crystal & symmetry & case & observed & theory & remark & result \\
\hline
CdAl₄As₄S & R3m & ε_biax = +0.5% in the (101̄0) plane & - & PBEsol & - & volume 23.3 Å³ per atom \\
AlGe₂Sb & I4̄2d & lattice fixed to that of GaGe₂Sb & - & HISS & - & calculated lowest direct band-gap energy E_dir 1.119 eV \\
LaScO₃ & R3c & - & LaScO3 (Pnma): band gap 6.0 eV (onset of optical conductivity) & HSE06 & - & calculated band gap 5.88 eV \\
ordered Ga₀.₇₅Al₀.₂₅Sb & Pmm2 & - & - & PET-MAD-S 1.6 (machine-learned potential) & - & Tr(κ_L)/3 at room temperature 38.52 W m⁻¹ K⁻¹; direction-averaged lattice contribution to the thermal conductivity at room temperature with every element isotopically pure 39.22 W m⁻¹ K⁻¹ \\
ordered InSn₀.₅Ge₀.₅S₂ & P2/m & - & - & mBEEF & doubtful: it includes the strain energy of another functional's geometry & formation energy per atom -0.26 eV atom⁻¹ \\
MgAl2Se4 & I-42m & +3% biaxial strain in the (001) plane, other dimensions held & - & r2SCAN & - & lowest optical phonon frequency at Γ (imaginary shown as negative) 96.11 cm⁻¹; average high-frequency dielectric constant 4.842; long-wavelength refractive index n_∞ averaged over polarisation directions 2.200; optical birefringence (extraordinary minus ordinary) -0.091 \\
perovskite KTaO₃ & - & [001], [110] shear strain component = +2.4% & unstrained KTaO3 (Pm-3m): electronic permittivity 4.592; unstrained KTaO3 (cubic perovskite, Pm-3m): refractive index 2.24 (single crystal, paraelectric phase) & PBEsol & - & average high-frequency dielectric constant 5.461; long-wavelength refractive index n_∞ averaged over polarisation directions 2.337 \\
BeZnSTe & R3m & +0.8% [0001] uniaxial strain & - & r2SCAN & - & strain energy per atom 0.521 meV per atom; stress along the uniaxial loading direction (positive for tension) 0.975 GPa \\
CaLaAgGa & F4̄3m & - & - & mBEEF & - & density of electronic states g(E) within roughly 0.2 eV on either side of the Fermi level 0.631 states/eV per atom; Fermi-surface average of v_F 4.669 10⁵ m/s \\
Zr₂SnN & R3̄m & - & - & PET-MAD-S 1.6 (machine-learned potential) & - & C44 55.57 GPa; ν (Hill average) 0.317; longitudinal wave velocity of the polycrystalline aggregate 5.137 km s⁻¹; isotropic aggregate V_S 2.657 km s⁻¹; θ_D from the mean sound velocity 341.4 K \\
ordered In₂S₂Te₀.₅Se₀.₅ & Imm2 & [010], [001] shear strain component = +1.5% & - & r2SCAN+D3(BJ) & - & average high-frequency dielectric constant 4.967; long-wavelength refractive index n_∞ averaged over polarisation directions 2.229 \\
Mg₂BeCd₃Te₆ & P3m1 & - & - & LDA & - & calculated lowest direct band-gap energy E_dir 0.921 eV \\
brookite TiO₂ & - & +1.6% [001] uniaxial strain & unstrained TiO2 (brookite, Pbca): static permittivity 80 (natural mineral sample) & PBEsol & - & ε(0) 65.7 \\
InSc & P4/mmm & - & - & SCAN & doubtful & Fermi-surface average of v_F 3.122 10⁵ m/s \\
TaW₅ & P1̄ & - & - & HISS+SOC & - & volume 16.1 Å³ per atom \\
ordered PdS₀.₅Se₀.₅ & P4̄m2 & - & - & LDA & without LO-TO splitting & ω_max(Γ) 398 cm⁻¹ \\
Ba₂ZrSnN₄ & I4̄ & - & - & r2SCAN & - & formation energy per atom -0.92 eV atom⁻¹ \\
TiAuZnSi & Pmmm & - & - & HSE06 & - & formation energy per atom -0.35 eV atom⁻¹ \\
HgPSeS2 & C2/m & on the lattice of ZnPSeS2 & - & HSE06+D3 & - & calculated lowest direct band-gap energy E_dir 2.183 eV \\
Y₃Ni₂Au & P4/mmm & lattice fixed to that of Y₃Ni₂Cu & - & TASK & - & calculated band gap 0.00 eV \\
CsAgS & P6₃/mmc & - & - & PET-OMAD-S (machine-learned potential) & - & formation energy per atom -0.67 eV atom⁻¹ \\
SrMnAs & P4/nmm & - & - & LDA & not the ground state; doubtful: it includes the strain energy of another functional's geometry & formation energy per atom -0.51 eV atom⁻¹ \\
TaPt₃ & Pm3̄m & - & - & PBEsol & - & C44 79.75 GPa; ν (Hill average) 0.371; longitudinal wave velocity of the polycrystalline aggregate 4.397 km s⁻¹; isotropic aggregate V_S 1.988 km s⁻¹; θ_D from the mean sound velocity 268.1 K \\
Ra₃Sr₃S₂O₄ & P1̄ & - & - & PBEsol & - & isotropic aggregate V_S 2.043 km s⁻¹; θ_D from the mean sound velocity 234.6 K \\
Rb₂AgCuTe₂ & P6̄m2 & lattice fixed to that of K₂AgCuTe₂ & - & GW (G0W0 from HSE06) & - & calculated lowest direct band-gap energy E_dir 1.853 eV \\
SeF₄ & P2₁ & at a pressure of 0.5 GPa & - & rVV10 & doubtful & volume 15.2 Å³ per atom \\
TaWMoAs₃ & R3 & - & - & vdW-DF-cx & - & density of electronic states g(E) within roughly 0.2 eV on either side of the Fermi level 0.586 states/eV per atom \\
AuCrS2 & R-3m & - & - & PBEsol+DMFT & - & largest long-lived d-shell local moment in the paramagnetic state 3.119 Bohr magnetons; largest instantaneous d-electron local moment 3.326 Bohr magnetons \\
Rb2MnF4 & I4/mmm & - & - & AM05 & not the ground state & volume 17.9 Å³ per atom \\
Cs₂HgClBr₃ & Immm & (100) plane strained biaxially by +1%, remaining dimensions unchanged & - & HSE06 & - & calculated band gap 2.21 eV \\
MgGeAs₂ & Pna2₁ & - & - & HSE06 & - & calculated lowest direct band-gap energy E_dir 1.623 eV \\
WCo₃Al₂ & P4/mmm & ε_biax = -1.5% in the (001) plane & - & MS-PBEl & - & density of electronic states g(E) within roughly 0.2 eV on either side of the Fermi level 0.387 states/eV per atom; strain energy per atom 7.511 meV per atom; mean in-plane stress (negative in compression) -6.589 GPa \\